Computed values

Compound  Space group  System  Functional  Average volume per atom [Å^3/atom]  lab value
Ba2N6BrF  Pm  -  r2SCAN meta-GGA  19  -
As3N5  C2/c  -  HSE06 hybrid DFT  15  -
Sc6Pd2Ga3Sn  I4mm  -  HSE06 hybrid DFT  19  -
In3GaAl4SbAs7  Pm  -  r2SCAN meta-GGA  26  -
Au2AgSn  R3m  -  DFT (PBEsol)  21  -
Sr2TeSe2  I4/mmm  -  vdW-DF-cx  30  -
Pd2AgCu3  I4/mmm  -  HSE06 hybrid DFT  14  -
Cs4ZnCdSb2H2  Pm  -0.5% uniaxial strain along [001]  PET-OMAD-S (machine-learned potential)  36  -
B2 TaRu  -  pressurized to 1.5 GPa  DFT (PBEsol)  15  TaRu (Pm-3m) at ambient pressure: volume 16.19 Å³/atom (diffraction)
α-NbO2  I41/a  biaxial ε_∥ = +1%, (001) plane  rev-vdW-DF2  12  unstrained NbO2 (I41/a): volume 11.72 Å³/atom (diffraction)
TaAl3  Fm-3m  -  DFT (PBEsol)  16  TaAl3 (I4/mmm): volume 15.75 Å³/atom (293 K, diffraction)
PtPdZnGa  P4mm  -  r2SCAN meta-GGA  14  -